Q: What does GW (G0W0 from PBE) give for ruthenium diselenide (RuSe2) (Pa-3, #205) (remark: doubtful: the gap is so narrow that the bands may be crossed or inverted)?
A: The calculated electronic band gap is 0.1 eV.
As measured, it has a band gap of 0.76 eV (single crystal, optical absorption).

Task: estimate the DFT (PBE) result for Sr2GaTaO6 (Fm-3m).
Answer: formation energy -2.8 eV atom⁻¹

Q: What does PET-MAD-S 1.6 (machine-learned potential) give for Ta2CAl (R-3m, #166)?
A: The frequency of the lowest Γ-point optical mode (negative values denote imaginary frequencies) is 125.8 cm⁻¹.

Task: estimate the r2SCAN meta-GGA result for Ni7AuIn4 (P2/m, #10).
Answer: N(E) within ~0.4 eV of EF 0.666 states/eV per atom

Task: estimate the HSE06 hybrid DFT result for ordered Al0.75In0.25N (Pm-3m, #221).
Answer: calculated direct band gap 4.754 eV

Q: What does DFT-LDA give for ordered Hf0.5Ti0.5N (P-6m2, #187)?
A: The net spin moment is 0.0 μB per atom.

Task: estimate the PET-MAD-S 1.6 (machine-learned potential) result for ZrTi2N3 (Immm, #71).
Answer: cell volume per atom 10 Å^3/atom

Q: What does DFT (PBEsol) give for CaTi2S4 (Fd-3m, #227)?
A: The net spin moment is 0.3 μB per atom.